Computed values

r2SCAN+rVV10 predicts that Ba5BiO7 in C2/m, no. 12 has a volume of 20 Å³/atom.
DFT-r2SCAN gives the (311) surface of CoAl2 in Fm-3m, no. 225 (spin-restricted) a work function of 4.3 eV.
DFT-r2SCAN predicts that Y2Ru in Pnnm, no. 58 has a density of 5.60 g/cm³, an energy above competing phases of 111 meV/atom, a cohesive energy of 5.06 eV/atom and a states at Fermi level of 0.28 per eV per atom.
DFT-HSE06 predicts that orthorhombic CuNb2O6 has a calculated least direct gap of 3.21 eV.
r2SCAN+rVV10 predicts that Fr2O in Fd-3m, no. 227 has a density of 7.44 g/cm³ and an energy above competing phases of -178 meV/atom.
r2SCAN+rVV10 predicts that Ga2Al3Sb5 in Imm2 has a calculated band gap of 1.1 eV.
RPBE predicts that the (10-10) surface of NiAs-type IrSb (slab: large) has an adsorption energy of H by RPBE of -0.39 eV, an adsorption energy of S by RPBE of -0.21 eV and an adsorption energy of H less that of S by RPBE of -0.18 eV.
DFT-r2SCAN predicts that the (221) surface of Ti2TcAl in Cmcm, no. 63 has a surface energy of 2.4 J/m2.
DFT-r2SCAN predicts that BaPdGe3 in I4mm has an energy of formation of -0.6 eV/atom.
DFT-r2SCAN predicts that Hf2N2Te in P63/mmc, no. 194 has a shear modulus of 69.2 GPa and a Young's modulus of 180 GPa.
DFT-HSE06 gives Na2GeSe3 in Cmc21, no. 36 a calculated least direct gap of 2.64 eV. Experiment gives Na2GeSe3 (P21/c) a band gap of 2.6 eV (absorption edge in optical transmission).
the study of adsorption in HSE06+D4 (starting from r2SCAN's structures) gives the (114) surface of Zn3CoSe4 in P-4m2, no. 115 an adsorption energy of CO by HSE06+D4 of -0.90 eV.
DFT-r2SCAN predicts that Ni12Ge12H in Amm2, no. 38 (spin-restricted) has an energy of formation of -0.2 eV/atom.
derived from a search for surface states (r2SCAN) gives ZnSO4 in P212121 a share of the crystal's semilocal gap that the face keeps of 89 %.
DFT-r2SCAN predicts that Cr2GeO5 in C2/c, no. 15 has a volume of 10 Å³/atom.
DFT-HSE06 gives natisite-type Na2TiGeO5 a calculated band gap of 5.3 eV.
PBEsol, with faces that a learned potential relaxed and DFT didn't gives ScZr5GeN2Te in Pmmn, no. 59 a formation energy of a 5 nm particle, from slabs that a learned potential relaxed and DFT didn't of -1.047 eV per atom.
the study of doping limits (r2SCAN+rVV10, against HSE06's band edges) predicts that MgZn3TeS3 in P3m1, no. 156 has a p-type doping limit above the valence-band top of -1.12 eV and a n-type doping limit below the conduction-band bottom of 0.12 eV.
DFT-r2SCAN gives ThAuIn in F-43m, no. 216 an energy of formation of -0.7 eV/atom.
r2SCAN+rVV10 predicts that the (10-12) surface of Y4AlN3 in P63/mmc, no. 194 has a work function of 2.9 eV.
a fit to the RPA's screening (on r2SCAN's bands) predicts that Sc2WO6 in P321, no. 150 has an inverse range of the screening of 1.42 Å⁻¹.
DFT-r2SCAN gives the (10-11) surface of Zr3SiC2 in P63/mmc, no. 194 a surface energy of 2.1 J/m2.
DFT-r2SCAN gives NiPtSi in P4/nmm, no. 129 a shear modulus of 78 GPa and a Young's modulus of 210 GPa.
r2SCAN+rVV10 gives RbIn4As3S2 in P-4m2, no. 115 an energy of formation of -0.6 eV/atom.
DFT-r2SCAN predicts that V2InC in P63/mmc, no. 194 has a volume of 13 Å³/atom.
DFT-r2SCAN gives Ti3Ge2N2 in P63/mmc a bulk modulus of 180 GPa.
an estimate of Ce³⁺'s light (PBEsol ΔSCF and a learned potential's force constants) gives SrLu2O4 in Pnma, no. 62 (site: Sr) an estimated Stokes shift of Ce³⁺ of 0.31 eV and an estimated width of each of Ce³⁺'s two emission bands at 300 K of 219 meV.
r2SCAN+rVV10 predicts that SbSeBr in R3m, no. 160 has a density of 5.14 g/cm³, an energy above competing phases of 47 meV/atom and a cohesive energy of 2.77 eV/atom. Experimentally, SbSeBr (Pnma) has a density of 5.57 g/cm³ (298 K, X-ray).
r2SCAN+rVV10 predicts that RbScTe2 in R-3m, no. 166 has a calculated band gap of 1.1 eV.
r2SCAN+rVV10 gives La5Bi2O12 in C2/m, no. 12 a density of 6.91 g/cm³, an energy above competing phases of 87 meV/atom, a cohesive energy of 6.03 eV/atom and a states at Fermi level of 0.12 per eV per atom.
DFT-r2SCAN gives the (10-14) surface of NbVC2 in R-3m, no. 166 a surface energy of 1.4 J/m2.
DFT-r2SCAN gives Fe15Pd44P in P4/m, no. 83 an energy of formation of -0.2 eV/atom.